HSE06 run on monoclinic Ag2Ga2SeSTe2 (space group C2), ε_biax = -0.5% in the (001) plane finished: calculated lowest direct bandgap = 1.471 eV, E_strain = 0.302 meV atom⁻¹, mean in-plane normal stress in the tension-positive convention = -0.364 GPa
r²SCANh run on Li4BaAs2 (space group R-3m) finished: calculated lowest direct bandgap = 2.120 eV
HSE06 run on rhombohedral ordered Mg0.5Cd0.5O (space group R-3m) finished: calculated lowest direct bandgap = 3.418 eV
AM05 run on monoclinic Li2CdSnSe2Te2 (space group C2) finished: calculated lowest direct bandgap = 0.989 eV
RS-DDH+SOC run on HfSiO4 (space group I41/amd) finished: calculated lowest direct bandgap = 8.607 eV
r2SCAN run on tetragonal InPS4 (space group I-4), uniaxially strained by +1% along [001] finished: calculated lowest direct bandgap = 2.949 eV [experiment: unstrained InPS4 (I-4): band gap 3.44 eV]
HSE06 run on alpha-B (space group R-3m), +2.25% uniaxial strain along [11-20] finished: calculated lowest direct bandgap = 2.709 eV [experiment: B (amorphous): smallest direct gap 2.08 eV (298 K, onset of direct absorption, tentative assignment, 0.37 um film, optical absorption)]
HSE06+D3 run on cyclohexaselenium (elemental selenium), at p = 2 GPa finished: calculated lowest direct bandgap = 2.198 eV [experiment: Se (P3221) at ambient pressure: smallest direct gap 1.95 eV (at an unstated temperature)]